crystal; space group; system; functional; remark; result; expt.
iron monosilicide; F-43m; -; WC; -; total magnetic moment per atom 0.65 μ_B/atom; FeSi (phase not stated): saturation moment per atom = 0.1 μB (5 K, disordered alloy, per Fe atom, magnetisation measurements)
Ge2As2Te5; P-3m1; -1.2% biaxial strain in the (0001) plane; rVV10; -; electron band mass 0.07 m0; -
ordered TiSi0.5Ge0.5; Pmmm; -1.2% biaxial strain in the (100) plane; DFT-PBE; without LO-TO splitting; highest Γ-point phonon frequency 356 cm^-1; -
B3 magnesium oxide; -; -; SCAN; -; volume 11.8 Å³/atom; MgO (Fm-3m): volume = 9.35 Å³/atom (300 K, diffraction)
PbSi5N8; R-3m; -; DFT-PBEsol; -; volume 9.4 Å³/atom; -
InAlPSb; Pmm2; at 0.5 GPa; revTPSS; -; "electronic DOS in a window of about ±0.2 eV centered on the Fermi energy 0.361 states/eV per atom; Fermi velocity averaged over the Fermi surface 9.499 10⁵ m/s"; -
Ru2Co; P-3m1; -; DFT-PBEsol; -; volume 12.5 Å³/atom; -
BaPbTi2O6; I4mm; -; DFT-PBE; -; volume 14.1 Å³/atom; -
In2AlN2As; Pm; -1.6% biaxial strain in the (010) plane; DFT-PBEsol; -; "electronic DOS in a window of about ±0.4 eV centered on the Fermi energy 0.089 states/eV per atom; E(ε) − E(0) 5.331 meV/atom; mean biaxial stress (tension positive) -3.121 GPa"; -
Cu3PS4; Pm; -0.8% biaxial strain in the (001) plane; DFT-r2SCAN; -; "longest Cu–X distance (X = first-shell neighbor) 2.348 angstrom; (001) out-of-plane strain 0.735 %"; -
lead(II) oxide; -; freestanding sheet, +0.5% biaxial strain in its plane; GLLB-SC; -; hole conductivity effective mass (directional harmonic mean) 1.881 m0; -
SnCdO2; P2_1/m; -; MACE-MPA-0+D3(BJ) (machine-learned potential); -; volume 16.8 Å³/atom; -
GeCSe4; C2; -; SevenNet-l3i5 (machine-learned potential); without LO-TO splitting; highest Γ-point phonon frequency 731 cm^-1; -
Al3AsSb2; P3m1; -; DFT-PBE; -; volume 27.8 Å³/atom; -
MnFePtCo5; Pmmm; -; DFT (LDA); -; computed band-gap energy 0.00 eV; -
ScY2AlO6; R3; -; SevenNet-l3i5 (machine-learned potential); -; "arithmetic mean of the Voigt and Reuss shear moduli 68.46 GPa; E_VRH 179.2 GPa; single-crystal elastic constant C11 284.9 GPa; single-crystal elastic constant C12 140.3 GPa; single-crystal elastic constant C13 102.6 GPa; single-crystal elastic constant C33 190.4 GPa"; -